Computed values

Compound & Space group & System & Theory & Remark & Result & measured \\
\hline
L12 Pt$_{3}$Al & - & under biaxial strain of -1.2% in the (001) plane & WC & - & DOS near E$_{F}$ (about ±0.2 eV) 0.656 states/eV per atom; average electron speed at the Fermi level 3.879 10⁵ m/s & - \\
V$_{2}$Co$_{3}$Al & P4/mmm & - & v2-sregTM & - & net spin moment 0.69 Bohr magnetons per atom & - \\
Cd$_{5}$ZnSeS$_{3}$Te$_{2}$ & Cm & - & PBEsol & - & formation energy from the elements -0.53 eV per atom & - \\
YPO$_{2}$S & P3m1 & - & HSE06 & - & density ρ 3.839 g/cm^3; average nearest-neighbor distance 2.063 angstrom; cell parameter a 3.748 angstrom; c-axis lattice parameter 6.539 angstrom; avg. NN distance at the P site (4 neighbors) 2.025 angstrom & - \\
ordered BeZn$_{0.5}$Hg$_{0.5}$S$_{2}$ & P$\bar{4}$2m & - & PET-OMat-S (machine-learned potential) & - & Hill shear modulus 35.58 GPa; VRH-averaged elastic modulus E 92.05 GPa; C$_{11}$ 104.6 GPa; C$_{12}$ 54.17 GPa; C$_{13}$ 59.42 GPa; C$_{33}$ 114.9 GPa & - \\
SiHF3 & Cmc21 & at 3 GPa & SevenNet-0+D3(BJ) (machine-learned potential) & - & lowest optical-branch frequency at the BZ center (negative for an imaginary mode) 27.65 cm-1 & - \\
ordered W$_{0.5}$Mo$_{0.5}$Ru & Pmmm & - & rev-vdW-DF2 & - & computed bandgap energy 0.00 eV & - \\
W$_{5}$Ag & Cmmm & under biaxial strain of +2% in the (001) plane & r2SCAN & - & computed bandgap energy 0.00 eV & - \\
BaSrNi4 & Immm & - & r2SCAN & without LO-TO splitting & highest phonon wavenumber at q = 0 (without LO–TO splitting) 265 cm-1 & - \\
Mg$_{2}$Cd$_{2}$BeTe$_{5}$ & R3m & - & PET-OMAD-S (machine-learned potential) & - & atomic volume 31.4 Å^3/atom & - \\
TaMnRh$_{2}$ & P4/mmm & - & r2SCAN & doubtful: it relaxed to a cell whose proportions differ from the given one's by over 8% & atomic volume 14.7 Å^3/atom & - \\
Mg3Sc3Au2 & P-62m & on the lattice of Mg3Sc3Rh2 & HSE06 & - & DOS near E$_{F}$ (about ±0.2 eV) 0.646 states/eV per atom & - \\
Be$_{2}$Si$_{2}$PBi$_{3}$ & C2 & - & r²SCAN+D4 & - & electron band mass 0.33 m0 & - \\
NiPtAl$_{4}$ & P4/mmm & - & EAM (force field) & - & atomic volume 16.9 Å^3/atom & - \\
SrTiNiAs2 & I-4m2 & - & PBEsol & - & atomic volume 19.5 Å^3/atom & - \\
CaSc2SnO6 & R3 & - & SevenNet-0 (machine-learned potential) & - & lowest optical-branch frequency at the BZ center (negative for an imaginary mode) 158.8 cm-1 & - \\
YScInN$_{3}$ & P3m1 & under biaxial strain of -2% in the (0001) plane & SCAN & - & computed lowest direct bandgap 2.238 eV & - \\
TiP$_{4}$ & C2/m & constrained to the VP$_{4}$ lattice & HISS & - & DOS near E$_{F}$ (about ±0.2 eV) 0.332 states/eV per atom & - \\
BiSBr (bismuth sulfobromide) & P2$_{1}$/m & under biaxial strain of +0.8% in the (100) plane & HSE06+D3 & - & computed bandgap energy 2.18 eV & unstrained BiSBr (Pnma): band gap 1.95 eV (experimental value quoted from Springer Materials) \\
full-Heusler MnFe$_{2}$Si & - & uniaxially strained by +1.5% along [001], zero transverse strain & LDA & - & DOS near E$_{F}$ (about ±0.2 eV) 1.025 states/eV per atom; average electron speed at the Fermi level 1.303 10⁵ m/s; spin polarisation of the electronic states near the Fermi level 95.59 %; max. atomic spin moment m$_{s}$ 2.296 μB & - \\
chalcopyrite CuBSe$_{2}$ & - & - & HSE06 & - & computed bandgap energy 2.42 eV & - \\
Fe$_{3}$PtB$_{2}$ & Fmm2 & - & PBEsol & - & DOS near E$_{F}$ (about ±0.2 eV) 0.599 states/eV per atom; spin polarisation of the electronic states near the Fermi level -18.84 %; Hill shear modulus 89.82 GPa; VRH-averaged elastic modulus E 241.9 GPa; max. atomic spin moment m$_{s}$ 2.112 μB; polycrystalline Poisson's ratio ν (Hill average) 0.346 & - \\
K2MgSnS4 & I-42m & - & r2SCAN & - & lowest optical-branch frequency at the BZ center (negative for an imaginary mode) 84.19 cm-1; average electronic part of the relative permittivity 4.140; long-wavelength index of refraction (isotropic average) 2.035; signed birefringence (n$_{ε}$ − n$_{ω}$) 0.148 & - \\
Hf$_{2}$SnBi$_{3}$ & P$\bar{4}$m2 & - & r2SCAN & - & DOS near E$_{F}$ (about ±0.4 eV) 0.398 states/eV per atom; max. Γ phonon freq. (computed cell) 179.6 cm-1 & - \\
GaSiTe$_{3}$ & C2/m & - & rVV10 & doubtful: the gap is so narrow that the bands may be crossed or inverted & computed lowest direct bandgap 0.116 eV & - \\
alpha-diplatinum silicide & - & under biaxial strain of +1.2% in the (100) plane & PET-OMAD-S (machine-learned potential) & - & lowest optical-branch frequency at the BZ center (negative for an imaginary mode) 153.1 cm-1 & - \\
VCuPd$_{2}$ & P4/mmm & - & SevenNet-0 (machine-learned potential) & - & max. Γ phonon freq. (computed cell) 234.1 cm-1 & - \\
K2CaZrS4 & P2/m & - & HSE06 & - & avg. NN distance at the Ca site (6 neighbors) 2.806 angstrom & - \\
TaNiCu4 & F-43m & on the lattice of TaPtCu4 & PBEsol & - & DOS near E$_{F}$ (about ±0.2 eV) 0.642 states/eV per atom & - \\
VSnTaS$_{6}$ & P3m1 & - & PBEsol+DMFT & - & maximum dynamically screened moment of a d shell in the paramagnetic state 1.005 μB; largest instantaneous d-electron local moment 1.985 μB; effective mass enhancement 1.802 & - \\
CsPdO$_{6}$I & P312 & - & PBEsol & - & formation energy from the elements -0.78 eV per atom & - \\
Ti$_{2}$WAu & Ama2 & - & HSE06 & doubtful: the average over energy may be far from the value at the Fermi level itself, and can even change the other way & DOS near E$_{F}$ (about ±0.2 eV) 0.456 states/eV per atom & - \\